Calculated properties

Compound	Symmetry	Method	Result	experiment
vuagnatite (AlCaHO5Si)	-	r2SCAN	calculated density 3.43 g/cm³; E_hull (compound itself excluded from the hull) -1 meV atom⁻¹; E_coh per atom 5.93 eV/atom	density = 3.42 g/cm³ (vuagnatite, calculated from X-ray cell)
Ca3SiO	C2221	HSE06	V/N 21.0 Å3/atom	Ca3SiO (Pnma): volume = 20.98 Å³/atom (diffraction)
AlBRe	Cmcm	r²SCAN+rVV10	computed band-gap energy 0.00 eV	-
Cl8Te3Zr2	C2	HSE06+D3	computed band-gap energy 1.67 eV	-